First-principles data

According to revPBE, the cubic Ru(111) surface [Fm-3m, #225] (10.9 Å film) has an E_vac − EF of 4.8 eV. As measured, Ru (P63/mmc) has a work function of 4.52 eV (mean of literature values, surface cleanliness less certain).
According to DFT-PBE, NiS [R-3m] has an a-axis length of 3.352 Å and a unit cell dimension c of 8.224 Å.
According to DFT (r2SCAN), a (001) slab of lautite (CuAsS) (8.0 Å film) has a surface energy of 1.1 J/m2.
At the EAM (force field) level, L12 AlCu3 [Pm-3m] shows an enthalpy of mixing ΔH_mix with respect to pure Fm-3m copper and Fm-3m aluminum of -236.5 meV atom⁻¹.
At the PET-MAD-S 1.6 (machine-learned potential) level, monoclinic Al4GaInN6 [Cm, #8] shows an E_f of -1.2 eV per atom.
At the HSE06@PBE level, a two-dimensional (2D) nanosheet of rhombohedral ZnGeBr6 [R3, #146] (1 layer) shows a calculated direct gap Eg,dir of 2.493 eV.
At the DFT-PBEsol level, a tin atom occupying an antimony lattice site (SnSb) in cubic ordered AlSb0.25P0.75 [P-43m, #215] (1 in 4) shows a substitutional energy of 1.6 eV.
According to DFT-PBEsol, tetragonal CoRuTa2 [P4/mmm, #123] (remark: not the ground state) has a mean atomic volume of 15 A^3/atom.
According to vdW-DF2, a gallium atom occupying a silicon lattice site (GaSi) (site 3 of 3) in monoclinic ordered Ge0.5Si1.5C3 [Cm, #8] (8.33% Ga) has a DOS near EF (about ±0.4 eV) of 0.144 states/eV per atom.
At the hybrid DFT (HSE06) level, monoclinic AlGaIn2N4 [P2_1, #4] shows a calculated largest energy gap near the Fermi level of 1.919 eV and a calculated gap between the highest occupied and lowest unoccupied levels of 1.919 eV.
At the DFT-PBEsol level, orthorhombic MoSiO4 [Cmmm, #65] shows an E_f of -2.3 eV per atom.
According to DFT-PBEsol, the tetragonal GaPO4(100) surface [I-4, #82] (4.9 Å film) has an ionization potential (IP) of 8.2 eV.
At the DFT-PBEsol level, a neutral vacant phosphorus site (VP) in rhombohedral In2NP [R3m, #160] (28-atom cell, from the pure elements) shows a formation enthalpy of 0.3 eV.
According to DFT (LDA), rhombohedral GeSb2Te4 [R3m, #160] has a mean atomic volume of 30 A^3/atom.
At the DFT-PBE level, the trigonal ordered Hg0.5Zn0.5S(11-20) surface [P3m1, #156] (3.9 Å film) shows an ionization potential (IP) of 6.0 eV.
At the DFT-PBE level, the (11-20) surface of SrInAl2Sb [P3m1] (9.0 Å film) shows an E_vac − EF of 3.3 eV.
At the DFT-PBEsol level, the hcp Hf(10-10) surface [P6_3/mmc, #194] (5.5 Å film) shows a DOS near EF (about ±0.2 eV) of 1.405 states/eV per atom.
At the revPBE level, the (110) surface of Mn3Si [Fm-3m] (6.0 Å film) (remark: doubtful) shows an E_vac − EF of 4.3 eV.
At the optB88-vdW level, the fcc Ir(110) surface [Fm-3m, #225] (8.1 Å film) shows an E_vac − EF of 5.3 eV. Measurements on the (110) surface of Ir (Fm-3m) find a work function of 5.42 eV (fcc, single crystal, (110) face, field emission retarding potential).
According to DFT (LDA), monoclinic GaAlIn3P5 [Cm, #8] has a me* of 0.09 m_e.
According to SevenNet-0 (machine-learned potential), a neutral Ge-on-Si antisite (site 1 of 7) in GeSi7 [Pm] (32-atom cell, Ge-rich) has a formation enthalpy of 0.0 eV.
According to PET-OMat-S (machine-learned potential), trigonal Zn2PI [P3m1, #156] has a mean atomic volume of 28 A^3/atom.
According to PET-OMat-S (machine-learned potential), the orthorhombic PdPtGe2(010) surface [Pmn2_1, #31] (5.8 Å film) has a surface energy of 1.1 J/m2.
At the DFT-PBE level, a neutral Fe vacancy in CrFeO3 [R32] (40-atom cell, from the pure elements) (remark: doubtful: it includes the strain energy of another functional's geometry) shows a formation enthalpy of 2.5 eV.
At the DFT-PBEsol level, a neutral vacant oxygen site (VO) (5-fold site) in rhombohedral Ti2SrBaO6 [R3m, #160] (40-atom cell) shows an average outward displacement of the defect's nearest neighbors of 0.104 Å and a largest displacement of a host atom of 0.172 Å.
At the DFT (LDA) level, a two-dimensional (2D) nanosheet of hexagonal GeC [P6_3/mmc, #194] (1 layer) shows an ionization potential (IP) of 5.1 eV.
According to DFT-PBEsol, a (0001) slab of low quartz (SiO2) (9.2 Å film) has a CBM depth below vacuum of 4.8 eV. When SiO2 (amorphous) is measured, the electron affinity is 0.9 eV (298 K).
According to revTPSS, rhombohedral ordered Ba0.5Sr0.5F2 [R-3m, #166] has a me* of 0.50 m_e.
According to optB88-vdW, N substituting for O (next to 1 W) in WMoO6 [P4/nmm] (1 in 24) (remark: doubtful: it includes the strain energy of another functional's geometry) has a substitutional energy of 4.5 eV.
At the r²SCAN0 level, rhombohedral AlLaO3 shows a calculated energy band gap of 6.7 eV. In experiments on it, the band gap is 5.6 eV (single crystal, optical measurement).
At the DFT-PBEsol level, monoclinic AlIn2Cu3O6 [C2/m, #12] shows a wavenumber of the lowest-lying optical phonon at the Brillouin zone centre (negative if imaginary) of 81.03 1/cm.
According to PET-OMat-S (machine-learned potential), neutral gallium on the aluminum site (GaAl) (site 3 of 3) in rhombohedral Al5GaN6 [R3, #146] (48-atom cell, from the pure elements) has a formation enthalpy of 1.9 eV.